Calculated properties

Crystal	Space group	System	Theory	Remark	Mean atomic volume [Å³/atom]	expt.
Na4C4P3N	Fmm2	C2 site ordering	MACE-MPA-0 (machine-learned potential)	doubtful: it relaxed to a cell whose proportions differ from the given one's by over 8%	21.6	-
GaNBr	C2/m	-	DFT (LDA)	-	24.5	-
BSe	Fmm2	-	HSE06+D3	-	16.6	-
HfAgSi2	P4/nmm	-	DFT-HSE06	-	16.7	-
ZnSiO3	Ibam	+2% uniaxial strain along [001]	MS1	-	14.1	unstrained ZnSiO3 (C2/c): volume 11.05 Å³/atom (diffraction)
γ-GaSe	R3m	-	r²SCAN+rVV10	-	24.6	GaSe (P63/mmc): volume 24.24 Å³/atom (diffraction)
La2CI2	P-3m1	-	rev-vdW-DF2	-	31.3	-
BaSr3O4	Pm-3m	-	optB88-vdW	-	18.6	-